{"compound": "titanium disulfide (TiS2)", "system": "2D form, with the lattice vectors of SnS2", "method": "HSE06", "theoretical lowest direct bandgap [eV]": 1.502}
{"compound": "α-quartz silica", "space_group": "#154", "system": "+1.5% [1-100] uniaxial strain", "method": "WC", "theoretical lowest direct bandgap [eV]": 6.069, "experiment": "unstrained SiO2 (P42/mnm): optical gap 8.75 eV (single crystal, 290 K, optical absorption threshold)"}